Calculated properties

crystal, symmetry, case, experimental value, theory, remark, result
ZnMg₃O₄, "Pmmm, #47", uniaxial strain ∥ [010]: -3%, -, LAK, -, theoretical Eg (direct) 4.761 eV
WY₂N₄, "Fddd, #70", using the La₂WN₄ cell parameters, -, HSE06, -, theoretical Eg (direct) 2.312 eV
anhydrite (CaSO₄), -, uniaxial strain ∥ [100]: +0.8%, unstrained CaSO4 (Cmcm): highest zone-centre phonon 1160 cm⁻¹ (Raman), r2SCAN, without LO-TO splitting, highest-frequency Γ mode without LO–TO splitting 1149 cm⁻¹
BaLi₂AsP, "I4mm, #107", -, -, M11, -, theoretical band gap 4.87 eV
hexagonal Na3Sb, P63/mmc, at 8 GPa, "Na3Sb (hexagonal, Na3As type, P63/mmc): band gap 1.1 eV (n-type)", LDA (VWN), -, theoretical band gap 1.00 eV
NiFeAs, "P6̄2m, #189", -, -, rev-vdW-DF2, "not the ground state; doubtful: the cells may be in different spin or electronic states, so their differences needn't come from the stated change", electronic density of states near the Fermi level (within about 0.4 eV) 0.857 states/eV per atom
Mg₆CaBa₂Sb₆, "P3̄1m, #162", -, -, r2SCAN, -, E_form -0.92 eV atom⁻¹
AlGa₆P₅As₂, "R3m, #160", -, -, PET-OMat-S (machine-learned potential), without LO-TO splitting, highest-frequency Γ mode without LO–TO splitting 433 cm⁻¹
Hf2PbSiO8, Cmm2, -, -, r2SCAN, -, E_form -2.80 eV atom⁻¹
PbSbO₂I, "P2₁/m, #11", -, -, SevenNet-0+D3(BJ) (machine-learned potential), doubtful: it relaxed to a cell whose proportions differ from the given one's by over 8%, E_form -1.27 eV atom⁻¹
CuPd₂Mg₃, "P4/mmm, #123", -, -, r2SCAN, -, phonon-induced electrical resistivity parallel to the basal plane at 300 K 5.983 μΩ-cm; c-axis electron-phonon resistivity at 300 K 5.354 μΩ-cm; total EPC strength λ 0.255; mean free path of electrons at 300 K 19.62 nm
Ru₂HfSi₂, "I4/mmm, #139", -, -, PET-OMat-S (machine-learned potential), -, lowest optical phonon frequency at Γ (imaginary shown as negative) 76.16 cm⁻¹
TiSi₃C₄, "P4̄m2, #115", under 4 GPa pressure, -, PET-OMat-S (machine-learned potential), -, "average lattice thermal conductivity at 300 K 116.7 W/m-K; lattice thermal conductivity κ⊥ (normal to c) at 300 K 145.5 W/m-K; phonon thermal conductivity along the c-axis at 300 K 58.93 W/m-K; κl,avg (300 K, no isotope scattering) 130.4 W/m-K"
BiTaNa₂O₆, "R3, #146", under 8 GPa pressure, -, LDA, -, theoretical band gap 1.82 eV
RuGa3, P42/mnm, -, volume 17.56 Å³/atom (diffraction), B3LYP, -, V/N 18.4 Å³/atom
Zn₂CdBeTe₄, "R3m, #160", -, -, r2SCAN, without LO-TO splitting, highest-frequency Γ mode without LO–TO splitting 465 cm⁻¹